Simulation summary

- monoclinic Cd2Zn3S2Se3 (Cm, no. 8): r²SCAN cell volume per atom 23.8 Å³ per atom
- monoclinic Al6P3As2Sb (Cm, no. 8), neutral As antisite on the P site (AsP) (site 1 of 3), 36-atom cell, chemical potentials of the pure elements: r²SCAN+D3(BJ)-ATM energy of formation 0.17 eV
- SmRu2Si2 (I4/mmm): r²SCAN cell volume per atom 17.3 Å³ per atom
- SnSi2Ge3 (Pmm2), neutral Ge vacancy (site 6 of 6), 24-atom cell: r²SCAN+SOC theoretical highest occupied to lowest unoccupied eigenvalue gap 0.000 eV
- PdZn5, (010) thin film, about 12 Å thick, with magnesium in place of the outermost zinc: HSE06 E_vac − EF 3.49 eV
- tetragonal Ga4AlSb5 (I-4m2, no. 119), neutral Sb antisite on the Al site (SbAl), 50-atom cell, chemical potentials of the pure elements: PET-OMAD-S+D3(BJ) (machine-learned potential) energy of formation 1.10 eV
- tetragonal Ca5Ag4Zn(1 1 0) surface (P4/mmm, no. 123), 10.3 Å thick layer: HSE06 (remark: doubtful: it includes the strain energy of another functional's geometry) specific surface energy 0.61 J/m²
- zirconium disulfide, freestanding sheet: LDA E_vac − E_VBM 6.64 eV
- orthorhombic ZrSnS2Se2 (Pmn21, no. 31), freestanding sheet, layer count 3: LDA (remark: doubtful) conduction band minimum below the vacuum level 6.35 eV
- 3R-copper gallium oxide, Ag-on-Cu substitution (AgCu), x_Ag = 25%: r²SCAN theoretical largest spacing between adjacent energy levels near the Fermi level 1.117 eV, theoretical highest occupied to lowest unoccupied eigenvalue gap 1.117 eV; vs experimental value: undoped CuGaO2 (R-3m): band gap = 2.55 eV (powder, optical absorption)
- wolframite-type ScNbO4 (P2/c), Li substituting for Sc, 1 in 8: r²SCAN theoretical largest spacing between adjacent energy levels near the Fermi level 3.449 eV, theoretical highest occupied to lowest unoccupied eigenvalue gap 0.406 eV; vs experimental value: undoped ScNbO4 (monoclinic wolframite-type, P2/c): band gap = 4.8 eV (powder, UV-vis diffuse reflectance)
- orthorhombic cadmium telluride(0 1 0) surface (Pbca, no. 61), 13.8 Å thick layer: HISS+SOC E_vac − E_VBM 5.83 eV; vs experimental value: CdTe (F-43m): ionisation energy = 5.9 eV (sum of gap and electron affinity)